Co5B2 (C2/c, #15) was studied in DFT-HSE06, where its DOS near EF (about ±0.4 eV) equals 0.236 states/eV per atom, its spin polarisation near the Fermi level equals -21.69 % and its maximum spin magnetic moment on a single atom equals 1.931 μ_B.

Within DFT-HSE06, AgMnSi (P4/nmm, #129) is found to have a computed band gap of 0.00 eV.

SbAlCl6 (C2/m, #12) (-0.5% biaxial strain in the (010) plane) was studied in GW (G0W0@r²SCAN), where its computed minimum direct energy gap equals 6.113 eV.

KHCl2 (I4/mcm, #140) was studied in DFT-HSE06, where its computed minimum direct energy gap equals 7.051 eV and its hole effective mass mh* harmonically averaged over directions equals 1.336 m_0.

Mn2HfMoO8 (Cmmm) was studied in DFT-HSE06, where its computed band gap equals 0.00 eV.

Within rVV10, Zr2NbWS8 (Imm2) is found to have a DOS near EF (about ±0.4 eV) of 0.327 states/eV per atom.

Within DFT (LDA), InSbSe2Te (P3m1, #156) is found to have a formation energy from the elements of -0.33 eV atom⁻¹.

Ti4O5 (I4/m, #87) (+2% biaxial strain in the (100) plane, other dimensions held) was studied in DFT-PBEsol, where its DOS near EF (about ±0.2 eV) equals 0.454 states/eV per atom, its strain energy equals 13.15 meV atom⁻¹ and its average in-plane stress (tensile positive) equals 10.14 GPa.

Pb2P2O7 (C2/m) was studied in DFT-PBEsol, where its V/N equals 15.0 Å³/atom. Experimentally, Pb2P2O7 (P-1) has a volume of 13.86 Å³/atom (diffraction).

SnTe (P63/mmc) (on the lattice of PbTe) was studied in DFT-r2SCAN, where its computed band gap equals 0.00 eV. In experiments on unstrained SnTe (Fm-3m), the band gap is 0.2 eV.

Within DFT-HSE06, Y5ScNi2Zn4 (C2/m) (+2% biaxial strain in the (001) plane) is found to have a DOS near EF (about ±0.4 eV) of 0.533 states/eV per atom, a strain energy of 6.532 meV atom⁻¹ and an average in-plane stress (tensile positive) of 2.477 GPa.

Co4Pt3 (I4/mmm) was studied in DFT-r2SCAN (remark: doubtful: the cell is unstable against strain in DFT), where its elastic stiffness constant C11 equals 393.7 GPa, its elastic stiffness constant C12 equals 103.0 GPa, its elastic stiffness constant C13 equals 238.2 GPa, its elastic stiffness constant C33 equals 194.3 GPa and its elastic stiffness constant C44 equals 127.5 GPa.